First-principles data

formula	space group	case	method	mean atomic volume [Å3/atom]	experimental value
Nb3MoS8	R3m	-3% biaxial strain in the (0001) plane	HSE06+D3(BJ)	16.6	-
Al₃NPAs	P3m1	at 4 GPa	r²SCAN	16.9	-
Ca₃Be₂Cu₂As₄ (calcium beryllium copper arsenide)	P-3m1	-	PET-OMAD-S (machine-learned potential)	18.6	-
InAl₃N₃As	P3m1	-	r²SCAN	14.3	-
LaScO2	R-3m	-	GGA-PBEsol	19.0	-
Ti-Au compound TiAu₄	I4/m	-	r²SCAN-L	17.4	-
AgGe₂P₃	Cm	-	MACE-MPA-0 (machine-learned potential)	20.9	-
Ba-Ni-In compound BaNiIn	P6₃/mmc	-	r²SCAN	28.9	-
Nb2Zn	P4/nmm	-	MS-PBEl	16.9	-
MgSc₂Se₄ (magnesium scandium selenide)	R-3m	-	rVV10	28.0	-
LiAu	P4/mmm	3 + 3 superlattice	vdW-DF2	20.6	-
CuZn2GaS4	I-42m	-	AM05	18.9	volume 19.03 Å³/atom (299 K, diffraction)
Sr2MgCd3In2Sn2	C2	-	GGA-PBEsol	26.8	-
polar orthorhombic zirconium oxide	-	-	GGA-PBEsol	11.2	volume 11.28 Å³/atom (diffraction)
In₃N₂P	I-4m2	-	HISS	18.0	-
AgICl₆	Fm-3m	-	LDA	32.1	-